Calculated properties

orthorhombic perovskite LaYO3, Ca-for-Y substitution, on 1 of 8 sublattice sites | DD-PBE0 (remark: doubtful: the k-mesh, or the interpolation on it, may be too coarse) | computed largest E_g near the Fermi energy: 6.095 eV | computed HOMO-LUMO energy gap ΔE_HL: 0.000 eV
rhombohedral Ga3Al5P4As4 (R3m, No. 160), neutral Al vacancy (site 3 of 5), 48-atom simulation cell | B3LYP (remark: doubtful: the moment doesn't fit the electron count, so bands are partly filled on this k-mesh) | computed largest E_g near the Fermi energy: 0.865 eV | computed HOMO-LUMO energy gap ΔE_HL: 0.000 eV | total spin magnetic moment of the cell: 2.5 μ_B | maximum site-projected spin moment: 0.400 μ_B
A-type Y2O3, P-for-O substitution (6-fold site), on 1 of 18 sublattice sites | HISS | computed largest E_g near the Fermi energy: 2.494 eV | computed HOMO-LUMO energy gap ΔE_HL: 1.680 eV | total spin magnetic moment of the cell: 1 μ_B; vs measured: undoped Y2O3 (Ia-3): band gap 5.6 eV (approximate)
pyrochlore In2Si2O7, Ge-for-O substitution (4-fold site), on 1 of 28 sublattice sites | HSE06 | computed largest E_g near the Fermi energy: 2.075 eV | computed HOMO-LUMO energy gap ΔE_HL: 2.075 eV
monoclinic GaAlBAs3 (Cm, No. 8), Sn-for-As substitution (site 1 of 3), on 1 of 18 sublattice sites | HSE12s | computed largest E_g near the Fermi energy: 0.662 eV | computed HOMO-LUMO energy gap ΔE_HL: 0.000 eV
orthorhombic Mg4STe3 (Pmn21, No. 31), O-for-S substitution, on 1 of 4 sublattice sites | TM | computed largest E_g near the Fermi energy: 2.042 eV | computed HOMO-LUMO energy gap ΔE_HL: 2.042 eV
monoclinic NaSc7C6 (P21, No. 4), distant dopant pair | r²SCAN | computed largest E_g near the Fermi energy: 0.576 eV | computed HOMO-LUMO energy gap ΔE_HL: 0.000 eV
tetragonal Cs3H2F (I4/mmm, No. 139), Cl-for-F substitution, on 1 of 5 sublattice sites | SCAN0 | computed largest E_g near the Fermi energy: 4.538 eV | computed HOMO-LUMO energy gap ΔE_HL: 4.538 eV
monoclinic Li2CrCl4 (C2/c, No. 15) | HSE06 (remark: not the ground state; doubtful) | computed largest E_g near the Fermi energy: 3.234 eV
rhombohedral Al6Ge5 (R-3c, No. 167) | HSE06 | computed largest E_g near the Fermi energy: 0.832 eV | computed HOMO-LUMO energy gap ΔE_HL: 0.832 eV
BaLa2ZnS5 (I4/mcm), Y substituting for La, 1 in 8 | revM06 | computed largest E_g near the Fermi energy: 3.721 eV | computed HOMO-LUMO energy gap ΔE_HL: 3.721 eV
orthorhombic ZnGeO3 (Pnma, No. 62), In-for-Zn substitution, on 1 of 8 sublattice sites | r2SCAN+D3(BJ)-ATM+SOC | computed largest E_g near the Fermi energy: 2.465 eV | computed HOMO-LUMO energy gap ΔE_HL: 0.000 eV
Cu2CdSiS2Se2 (Fmm2), Sb substituting for Se, 1 in 8 | HSE06 (remark: doubtful) | computed largest E_g near the Fermi energy: 0.659 eV
cubic LuF3 (Pm-3m, No. 221), neutral F vacancy, 32-atom simulation cell | DD-r2SCANH | computed largest E_g near the Fermi energy: 7.907 eV | computed HOMO-LUMO energy gap ΔE_HL: 3.929 eV | total spin magnetic moment of the cell: 1 μ_B
LuH2O2Cl (P21/m), neutral O vacancy (site 1 of 2), 24-atom cell | r2SCAN+D3(BJ)-ATM | computed largest E_g near the Fermi energy: 5.046 eV | computed HOMO-LUMO energy gap ΔE_HL: 5.046 eV
trigonal Pb3Ga3Ge2SbO14 (P321, No. 150) | HSE06 | computed largest E_g near the Fermi energy: 3.888 eV | computed HOMO-LUMO energy gap ΔE_HL: 3.888 eV
delafossite CuGaO2, Al-for-Ga substitution, 14.3% Al substitution | vdW-DF-cx | computed largest E_g near the Fermi energy: 0.988 eV | computed HOMO-LUMO energy gap ΔE_HL: 0.988 eV; vs measured: undoped CuGaO2 (R-3m): band gap 2.55 eV (powder, optical absorption)
monoclinic CaYO2Cl (C2/m, No. 12), Br-for-Cl substitution, on 1 of 6 sublattice sites | evGW0@r2SCAN | computed largest E_g near the Fermi energy: 5.980 eV | computed HOMO-LUMO energy gap ΔE_HL: 5.980 eV
cubic PbZn3S4 (P-43m, No. 215), Al-for-Zn substitution, on 1 of 12 sublattice sites | r2SCAN+rVV10 | computed largest E_g near the Fermi energy: 0.965 eV | computed HOMO-LUMO energy gap ΔE_HL: 0.000 eV
TiSn3S4Te4 (Cm), neutral S-on-Sn antisite (next to 3 S and 3 Te), 24-atom cell | HISS | computed largest E_g near the Fermi energy: 0.274 eV | computed HOMO-LUMO energy gap ΔE_HL: 0.274 eV
orthorhombic Ga3AlP2As2 (Amm2, No. 38), Sb-for-As substitution, on 1 of 8 sublattice sites | r2SCANh | computed largest E_g near the Fermi energy: 1.867 eV | computed HOMO-LUMO energy gap ΔE_HL: 1.867 eV
chalcopyrite AgGaSe2, C-for-Se substitution, on 1 of 16 sublattice sites | HISS | computed largest E_g near the Fermi energy: 0.997 eV | computed HOMO-LUMO energy gap ΔE_HL: 0.866 eV; vs measured: undoped AgGaSe2 (I-42d): band gap 1.79 eV
CdAt3 (C2), neutral At vacancy (site 1 of 4), 32-atom cell | r2SCAN+D3(BJ) | computed largest E_g near the Fermi energy: 0.692 eV | computed HOMO-LUMO energy gap ΔE_HL: 0.655 eV
zircon-type ScAsO4 (I41/amd) | HSE06 | computed largest E_g near the Fermi energy: 5.846 eV | computed HOMO-LUMO energy gap ΔE_HL: 5.846 eV
Bi2Sb2STe5 (Cm) | r2SCAN+D3(BJ) | computed largest E_g near the Fermi energy: 0.534 eV | computed HOMO-LUMO energy gap ΔE_HL: 0.534 eV
ramsdellite TiO2, Gd-for-Ti substitution, on 1 of 8 sublattice sites | TM | computed largest E_g near the Fermi energy: 2.563 eV | computed HOMO-LUMO energy gap ΔE_HL: 0.000 eV; vs measured: undoped TiO2 (phase not stated): band gap 3.0 eV (298 K)
orthorhombic Cs5Nb2S4Br9 (Immm, No. 71), neutral Cs vacancy (6-fold site), 40-atom simulation cell | HSE06 | computed largest E_g near the Fermi energy: 2.442 eV | computed HOMO-LUMO energy gap ΔE_HL: 0.000 eV
triclinic Y3BiO7 (P-1, No. 2) | HSE06 | computed largest E_g near the Fermi energy: 3.282 eV | computed HOMO-LUMO energy gap ΔE_HL: 3.282 eV
hexagonal Y3CuSnS7 (P63, No. 173), Bi-for-S substitution (site 1 of 3), on 1 of 14 sublattice sites | PBEsol (remark: doubtful: the moment doesn't fit the electron count, so bands are partly filled on this k-mesh) | computed largest E_g near the Fermi energy: 0.532 eV | computed HOMO-LUMO energy gap ΔE_HL: 0.000 eV
double perovskite Sr2AlTaO6 (Fm-3m, No. 225), Pd-for-Ta substitution, on 1 of 4 sublattice sites | HSE06 | computed largest E_g near the Fermi energy: 3.326 eV | computed HOMO-LUMO energy gap ΔE_HL: 0.000 eV | total spin magnetic moment of the cell: 1 μ_B | maximum site-projected spin moment: 0.070 μ_B
triclinic Cd5Hg2Se7 (P1, No. 1), neutral Hg on the Cd site (site 3 of 5), 28-atom simulation cell | SCAN0 | computed largest E_g near the Fermi energy: 1.519 eV | computed HOMO-LUMO energy gap ΔE_HL: 1.519 eV
K4ZnBi2 (C2221) | WC | computed largest E_g near the Fermi energy: 0.397 eV | computed HOMO-LUMO energy gap ΔE_HL: 0.397 eV